Within DFT-PBEsol, WMoO$_6$ (space group Fm$\bar{3}$m, no. 225) ((001) biaxial strain, ε = +1.2%) is found to have a V/N of 13.9 Å³ per atom. Within PBE+D3(BJ), TiS$_2$ (space group P$\bar{3}$m1, no. 164) ((0001) biaxial strain, ε = +2%) is found to have a V/N of 18.5 Å³ per atom. Experiment gives unstrained TiS2 (P-3m1) a volume of 18.96 Å³/atom (diffraction). CdHgSe$_2$ (space group P$\bar{4}$m2, no. 115) was studied in DFT (LDA), where its V/N equals 27.8 Å³ per atom. Within DFT-PBE, cubic perovskite CaHfO3 (space group Pm-3m) is found to have a V/N of 13.8 Å³ per atom.